[MACE-MPA-0 (machine-learned potential)] SrCaHf2O6 [No. 123] (remark: without LO-TO splitting): highest Γ-point phonon frequency = 826 1/cm
[HSEsol] W2S3Se, nanosheet (remark: doubtful): E_vac − E_VBM = 5.78 eV
[MACE-MPA-0 (machine-learned potential)] wurtzite aluminum arsenide [No. 186]: mean atomic volume = 23.5 Å³ per atom; vs measured: AlAs (F-43m): volume 22.67 Å³/atom (diffraction)
[MS2] yttrium hexaboride (YB6) [No. 221]: mean atomic volume = 9.7 Å³ per atom
[PBE] CoNi7Si4 [No. 164]: heat of formation = -0.49 eV atom⁻¹
[PBE] Mn2SSe [No. 21], +1.12% shear strain between [001] and [100]: strain energy per atom = 0.160 meV atom⁻¹, shear stress = 0.217 GPa
[PBEsol] SrZn2As2 [No. 164]: mean atomic volume = 21.9 Å³ per atom
[SevenNet-0 (machine-learned potential)] BaCdSi2 [No. 38] (remark: doubtful: it relaxed to a cell whose proportions differ from the given one's by over 8%): lowest Γ-point phonon frequency excluding acoustic modes (imaginary reported as negative) = 12.46 1/cm
[vdW-DF-C09] Hg4SnSe4Te [No. 160]: mean atomic volume = 24.6 Å³ per atom
[r2SCAN] MgSn3Zn2O6 [No. 99]: density of states within about 0.4 eV of the Fermi energy = 0.126 states/eV per atom
[revPBE+D3(BJ)] AgCu2AuSn2 [No. 107] (remark: doubtful: it includes the strain energy of another functional's geometry): heat of formation = 0.00 eV atom⁻¹
[SCAN] AgCo [No. 187]: total magnetic moment per atom = 0.88 μB/atom
[PBEsol+D3] gallium telluride (GaTe), nanosheet, +4% uniaxial strain in its plane, at right angles to a shortest lattice vector (remark: doubtful: it includes the strain energy of another functional's geometry): strain energy per atom = 10.22 meV atom⁻¹
[rVV10] W2NbCN2 [No. 6]: heat of formation = -0.40 eV atom⁻¹
[PBE+D3(BJ)] InAl3N4 [No. 156], at 5 GPa: calculated bandgap energy = 1.44 eV
[CHGNet 0.3.0 (machine-learned potential)] cesium lead bromide (CsPbBr3) [No. 140]: mean atomic volume = 42.2 Å³ per atom; vs measured: CsPbBr3 (Pnma): volume 39.83 Å³/atom (diffraction)